Calculated properties

Calculations on C10H10F4N2Zn (#14) with r2SCAN+D3(BJ)-ATM yield a hole mass (harmonic mean over directions) of 3.558 m_e.
With rSCAN, we obtain for SrBa3Ge2O6 (#164) a mean electron effective mass of 0.77 m_e.
Calculations on Mg2SrSb2O8 (#148) with MACE-MPA-0 (machine-learned potential) yield a lowest optical phonon at the zone centre (negative if imaginary) of -77.81 cm⁻¹.
With r2SCAN, we obtain for In4PAsSb2 (#5) a density of 5.423 g/cm³, a mean distance to the nearest neighbour of 2.676 Å, a lattice constant a of 8.884 Å, a lattice constant b of 25.09 Å, a lattice constant c of 6.282 Å and a β of the conventional cell of 135.0 °.
Calculations on Cd3MgTeSe3 (#160) with PBE0-1/3 yield a calculated band gap of 2.95 eV.
Calculations on Zn2Hg2MgS5 (#20) with HSE06 yield a calculated smallest direct gap of 1.766 eV.
With TASK, we obtain for ordered AlP0.2Sb0.8 (#82) a hole mass (harmonic mean over directions) of 0.289 m_e.
With GAM, we obtain for AuFe (#221) (remark: not the ground state) a density of states within about 0.2 eV of the Fermi level of 1.455 states/eV per atom, a spin polarisation near the Fermi level of -81.72 %, a largest spin moment on one atom of 3.193 μB and an energy relative to the P4/mmm structure of 49.55 meV/atom. In the lab, AuFe (P4/mmm) shows an ordered moment of 2.5 μB (film, for Fe).
With HSE06, we obtain for In4Rh2IrBa (#166) a bulk modulus of 73 GPa.
Calculations on B2 AlRh (#221) (+1% (110) biaxial strain) with PET-MAD-S 1.6 (machine-learned potential) yield a volume of 13.4 Å³/atom.
Calculations on Cu3AsS4 (P-43m) (+2% uniaxial strain along [001]) with MACE-MPA-0 (machine-learned potential) yield a volume of 18.8 Å³/atom. Experimentally, unstrained Cu3AsS4 (Pmn21) has a volume of 18.37 Å³/atom (diffraction).
With r2SCAN+rVV10, we obtain for SnFe3Te2 (#194) a volume of 21.3 Å³/atom.
With PET-MAD-S 1.6 (machine-learned potential), we obtain for CrB-type YGe a volume of 22.9 Å³/atom.
With PBEsol, we obtain for ordered Cs0.75Na0.25Se (#71) (keeping the Cs3NaTe4 lattice) a hole mass (harmonic mean over directions) of 1.547 m_e.
Calculations on Pd2PtMg (#123) with PBEsol yield a volume of 14.9 Å³/atom.
Calculations on IrRhZnAl (P-43m) with HSE06 (remark: doubtful: it includes the strain energy of another functional's geometry) yield a formation energy of -0.89 eV/atom.